Compound; Symmetry; System; Method; Remark; Result; expt.
SbAl; I41/amd; -; DFT-PBEsol; -; "density of states N(E) averaged over approximately EF ± 0.2 eV 0.518 states/eV per atom; mean Fermi speed 10.59 10⁵ m/s"; -
IrPt4Al7; P2/m; at 8 GPa; DFT-PBE; -; density of states N(E) averaged over approximately EF ± 0.4 eV 0.314 states/eV per atom; -
Co2GeSi; Pmn21; -; SCAN; -; net magnetization 0.26 μ_B/atom; -
ScInGa2O6; R3; -; SevenNet-l3i5+D3(BJ) (machine-learned potential); without LO-TO splitting; highest optical phonon frequency at Γ 625 cm⁻¹; -
AlN; P-6m2; -; PBE+D3; -; volume per atom 8.9 A^3/atom; AlN (P63mc): volume 10.43 Å³/atom (diffraction)
CsPt2Se3; R-3m; +1% biaxial strain in the (0001) plane; DFT-PBE; -; harmonic average of the effective mass of holes over crystal directions 0.980 mₑ; -
In2GaAlS6; P-6m2; at 1 GPa; DFT-PBE; -; "lattice constant a 3.979 angstrom; c 15.43 angstrom; volumetric mass density 4.069 g/cm^3; mean nearest-neighbour distance 2.449 angstrom; shortest center-to-vertex distance in the Ga coordination polyhedron 2.298 angstrom; d_max from Ga to its first coordination shell 2.529 angstrom"; -
TiF3; -; two-dimensional crystal, +2% biaxial strain in its plane; DFT-r2SCAN; -; "mean nearest-neighbour distance 2.001 angstrom; distance between the outermost atomic planes 2.011 angstrom; shortest center-to-vertex distance in the F coordination polyhedron 2.001 angstrom; d_max from F to its first coordination shell 2.001 angstrom"; -
Hf2ZrO6; P-3m1; at 2.5 GPa; optB88-vdW; -; calculated band gap 3.55 eV; -
rutile GeO2; -; -1% uniaxial strain along [100]; DFT-PBEsol; without LO-TO splitting; highest optical phonon frequency at Γ 821 cm⁻¹; unstrained GeO2 (rutile-type, P42/mnm): highest zone-centre phonon 873 cm⁻¹ (300 K, micro-Raman spectroscopy)
Cr2As; P4/nmm; -1% biaxial strain in the (001) plane; DFT-r2SCAN; doubtful; "density of states N(E) averaged over approximately EF ± 0.4 eV 0.752 states/eV per atom; largest on-site spin moment 2.251 μ_B"; unstrained Cr2As (Cu2Sb type, P4/nmm): ordered moment 0.4 μB (for Cr, site M(I))
ThRh2Si2; I4/mmm; -; PET-OMat-S (machine-learned potential); without LO-TO splitting; highest optical phonon frequency at Γ 387 cm⁻¹; -